MACE-MPA-0 (machine-learned potential) run on B8 baria finished: V/N = 22 A^3/atom
DFT (PBEsol) run on BaCuF4 (Cmc2_1) finished: lattice parameter a = 4.344 Å, b = 13.96 Å, unit-cell parameter c = 5.579 Å, mass per unit volume = 5.437 g/cm3, average nearest-neighbor distance = 2.089 Å, distance from copper to the closest atom in its first coordination shell = 1.923 Å; vs measured: a = 4.476, b = 13.972, c = 5.551 Å (on the paper's own axes)
DFT (PBE) run on Ge3Sn (P-4m2), -1% biaxial strain in the (100) plane finished: V/N = 26 A^3/atom
DFT (PBEsol) run on caesium chloride (P6_3/mmc) finished: static dielectric constant ε_0 = 4; vs measured: CsCl (CsCl structure, Pm-3m): static permittivity 6.89 (200 K)
EAM (force field) run on CuZr (Pm-3m) finished: V/N = 17 A^3/atom
r2SCAN meta-GGA run on B2 LiMg (Pm-3m), at 3 GPa (remark: without LO-TO splitting) finished: highest optical phonon frequency at Γ = 369 cm^-1
DFT-LDA run on zinc-blende ZnS (F-43m) finished: electron band mass = 0.17 m_0; vs measured: electron mass 0.2 m_e (infrared cyclotron resonance in pulsed fields)
DFT (PBE) run on Co3Pt2Cu3 (P-4m2) finished: average DOS within approximately ±0.2 eV of the Fermi level = 1.094 states/eV per atom, spin polarization near E_F = -65.73 %, highest spin magnetic moment among all atomic sites = 1.784 μ_B
DFT (PBEsol) run on GeSi2N4 (P21/m), -1% biaxial strain in the (001) plane finished: computed bandgap = 3.9 eV
r2SCAN meta-GGA run on MnGe3SSe3 (R3m) (remark: doubtful: it includes the strain energy of another functional's geometry) finished: formation energy per atom = -0.3 eV per atom
DFT (PBEsol) run on barium zirconium oxide (I4/mcm) (remark: without LO-TO splitting) finished: highest optical phonon frequency at Γ = 790 cm^-1; vs measured: BaZrO3 (cubic perovskite, Pm-3m): highest zone-centre phonon 516 cm⁻¹ (single crystal, infrared reflectivity with Kramers-Kronig analysis)
DFT (PBE) run on gallium monophosphide finished: mass per unit volume = 4.012 g/cm3, average nearest-neighbor distance = 2.383 Å, lattice parameter a = 5.504 Å, shortest interatomic distance involving Ga = 2.383 Å; vs measured: density 4130 kg/m³ (cubic -43m), a = 5.451 Å (zincblende, 298 K)
DFT (PBE) run on InSn (Cmme), -1.5% biaxial strain in the (100) plane finished: lattice parameter a = 4.678 Å, b = 4.567 Å, unit-cell parameter c = 10.40 Å, mass per unit volume = 6.983 g/cm3, average nearest-neighbor distance = 3.269 Å, distance from indium to the closest atom in its first coordination shell = 3.269 Å
PET-OMat-S (machine-learned potential) run on CoPt2Ni (P3m1) finished: B_0 = 214 GPa
DFT-LDA run on Zr3Ag3Zn2 (Pmm2) finished: average DOS within approximately ±0.2 eV of the Fermi level = 0.565 states/eV per atom
GFN1-xTB (tight binding) run on Si5GeN8 (Pm), -1.5% biaxial strain in the (001) plane finished: hole effective mass (harmonic mean over directions) = 1.901 m_0, E_strained − E_unstrained = 5.310 meV per atom, ⟨σ_∥⟩ (tension positive) = -4.958 GPa
DFT (PBEsol) run on Mg5ZnO6 (C2/m), +3% shear strain between [001] and [010] finished: electron band mass = 0.33 m_0
SevenNet-l3i5 (machine-learned potential) run on MgCdZn2S4 (P3m1), +1.5% uniaxial strain along [11-20] finished: E_strained − E_unstrained = 0.919 meV per atom, axial stress under uniaxial loading (tensile positive) = 0.872 GPa
rev-vdW-DF2 run on SnGeSe2 (Pmn2_1), -0.75% biaxial strain in the (010) plane finished: distance from tin to the furthest atom in its first coordination sphere = 2.803 Å, relative change in the (010) interplanar spacing = 0.341 %
DFT (PBEsol) run on Sc3YIn2Ga3N9 (P31m) finished: formation energy per atom = -0.9 eV per atom
r2SCAN meta-GGA run on ZnHgSSe (Pmm2) finished: distance from zinc to the furthest atom in its first coordination sphere = 2.457 Å
DFT (PBEsol) run on Al3PAsSb (P3m1), on the lattice of Ga3PAsSb finished: elastic constant C33 = 139.8 GPa, elastic constant C44 = 31.33 GPa, ν_H = 0.285, polycrystalline P-wave velocity = 5.791 km s⁻¹, speed of sound (shear waves, polycrystal) = 3.178 km s⁻¹, elastic-constant Debye temperature T_D = 367.2 K
mBJ run on Cd4HfSnO8 (P2/m), +1% biaxial strain in the (010) plane finished: computed smallest direct gap = 2.575 eV
DFT (PBE) run on Sn3Ge5 (P3m1) (remark: without LO-TO splitting) finished: highest optical phonon frequency at Γ = 259 cm^-1